ordered W0.75Mo0.25O3 (Pmm2) ((010) biaxial strain, ε = -0.5%) was studied in SevenNet-l3i5 (machine-learned potential), where its volume equals 14 Å³/atom.
Rb2ReF6 (P-3m1) was studied in PBEsol, where its volume equals 16 Å³/atom.
Mg3VO4 (Cmmm) was studied in PBEsol, where its volume equals 9 Å³/atom.
Pt7Al (Fm-3m) (at a pressure of 6 GPa) was studied in r2SCAN+SOC, where its volume equals 15 Å³/atom.
Cu2SiSe4 (I-42m) was studied in PBEsol, where its volume equals 21 Å³/atom.
Within PBEsol+D3(BJ), C6H2Cl2O4 (P2_1/c) (at a pressure of 6 GPa) is found to have a volume of 10 Å³/atom. Experimentally, C6H2Cl2O4 (P21/c) at ambient pressure has a volume of 12.31 Å³/atom (100 K, diffraction).
Y3Se2S2 (C2/m) was studied in MACE-MPA-0 (machine-learned potential), where its volume equals 27 Å³/atom.
Within PBEsol, KAlSeS (P-1) (ordered, space group P-1, 71% unlike pairs) is found to have a volume of 28 Å³/atom.
lead(IV) sulfide (I4/mcm) was studied in r2SCAN, where its volume equals 24 Å³/atom.
BiV2F9 (P321) was studied in PBEsol, where its volume equals 15 Å³/atom.
Within r2SCAN, 2H-LiTaS2 (uniaxially strained by -0.5% along [1-100]) is found to have a volume of 16 Å³/atom.
Within SevenNet-l3i5 (machine-learned potential), Y4S3O4 (Amm2) (at 4.5 GPa) is found to have a volume of 16 Å³/atom.